Ca2 In1 Te5 Y1 [P2₁, monoclinic] | DFT (PBE) (remark: without LO-TO splitting) | highest zone-center phonon: 204 cm-1
spinel MnIn₂O₄, -0.75% biaxial strain in the (001) plane | PET-OMat-S (machine-learned potential) (remark: without LO-TO splitting) | highest zone-center phonon: 556 cm-1
C15 CaPd2 [Fd-3m], at 4.5 GPa | DFT (PBE) (remark: without LO-TO splitting) | highest zone-center phonon: 264 cm-1
hcp lithium | r2SCAN meta-GGA (remark: without LO-TO splitting) | highest zone-center phonon: 324 cm-1
Al3 Sn3 Zr10 [P-62m, hexagonal] | SevenNet-0 (machine-learned potential) (remark: without LO-TO splitting) | highest zone-center phonon: 267 cm-1
purple plague (AuAl₂), +1% uniaxial strain along [111] | DFT-LDA (remark: without LO-TO splitting) | highest zone-center phonon: 270 cm-1
rutile TiO2 [P42/mnm], -0.75% biaxial strain in the (001) plane | PET-OMat-S (machine-learned potential) (remark: without LO-TO splitting) | highest zone-center phonon: 782 cm-1 [measured: unstrained TiO2 (rutile, P42/mnm): highest zone-centre phonon 826 cm⁻¹ (B2g, highest Raman-active mode)]
Al1 Cu1 Ni1 Rh1 [P4mm, tetragonal] | MACE-MPA-0 (machine-learned potential) (remark: doubtful: it relaxed to a cell whose proportions differ from the given one's by over 8%; without LO-TO splitting) | highest zone-center phonon: 276 cm-1
Ga1 In1 Se2 [R3m, rhombohedral], +1.5% uniaxial strain along [1-100] | PET-OMAD-S+D3(BJ) (machine-learned potential) (remark: without LO-TO splitting) | highest zone-center phonon: 266 cm-1
Al1 Cu2 Ga1 O4 [P-3m1, trigonal] | SevenNet-0 (machine-learned potential) (remark: without LO-TO splitting) | highest zone-center phonon: 751 cm-1
As1 Ga1 In1 Sb1 [R3m, rhombohedral], +4.5% uniaxial strain along [0001] | DFT-LDA (remark: without LO-TO splitting) | highest zone-center phonon: 226 cm-1
Li4GaH4 [I4/m] | PET-OMat-S (machine-learned potential) (remark: without LO-TO splitting) | highest zone-center phonon: 1092 cm-1
AlS (aluminum monosulfide), two-dimensional (2D) nanosheet | r2SCAN meta-GGA (remark: without LO-TO splitting) | highest zone-center phonon: 502 cm-1
tetragonal barium titanate [P4mm, tetragonal] | MACE-MPA-0+D3(BJ) (machine-learned potential) (remark: without LO-TO splitting) | highest zone-center phonon: 521 cm-1 [measured: highest zone-centre phonon 519 cm⁻¹ (polycrystal, Raman)]
TlO4Cl [F-43m], +2.25% biaxial strain in the (110) plane, other dimensions held | DFT (PBE) (remark: without LO-TO splitting) | highest zone-center phonon: 992 cm-1
MoTe₂ (molybdenum ditelluride), two-dimensional (2D) nanosheet, +4% biaxial strain in its plane | DFT (PBEsol) (remark: without LO-TO splitting) | highest zone-center phonon: 286 cm-1